crystal; space group; system; method; result; observed
NaAgTiSe3; P-31m, trigonal; -; hybrid DFT (HSE06); theoretical band-gap energy 1.25 eV; -
Ga2OCl4; P-1; -; hybrid DFT (HSE06); theoretical lowest direct bandgap 4.64 eV; -
RuAlB; Cmcm, orthorhombic; -; DFT (r2SCAN); atomic volume 11.0 Å³ per atom; -
Zn3Ga3N5; P2/m, monoclinic; -; hybrid DFT (HSE06); formation energy from the elements -0.22 eV per atom; -
U2Cr2C3; C2/m, monoclinic; wavelength: 633, thickness: 10; DFT-PBEsol; "b* 3; CIE 1976 a,b chroma 3; total solar absorptance of a smooth, flat surface 40 %; visible light transmittance of a film 10 nm thick 17 %; hyperbolic bandwidth 0.00 eV; difference in %R between polarizations (λ = 633 nm) 12 points"; -
Al7O3(PO4)5; P1, triclinic; -; hybrid DFT (HSE06); theoretical lowest direct bandgap 7.18 eV; -
NaCdBSe3; Cc, monoclinic; -; r2SCAN+rVV10; atomic volume 23.6 Å³ per atom; -
Sn4WO11; P-1, triclinic; (100) surface plane; DFT-PBEsol; VBM depth below vacuum 7.92 eV; -
Hg3V2O6; P-1, triclinic; carriers: electrons; HSE06 with spin-orbit coupling where it matters, over all directions; conduction-band effective mass 0.63 m₀; -
lanthanum scandium oxide (LaScO3); I4/mcm, tetragonal; -; r2SCAN, of the electrons alone, at long wavelengths; "double refraction 0.134; real part of the refractive index 2.187"; LaScO3 (Pnma): refractive index 2.11 (film, ellipsometry at 400 nm)
Be2Al2CSeS2; P-4m2, tetragonal; -; DFT (r2SCAN); "density 3.05 g/cm3; energy above the convex hull of competing phases 31 meV/atom; cohesive energy per atom 4.72 eV per atom"; -
KCd6ScTe8; P-3m1, trigonal; -; DD-r2SCANH with spin-orbit coupling; Eg^dir − Eg (DD-r2SCANH) 0.15 eV; -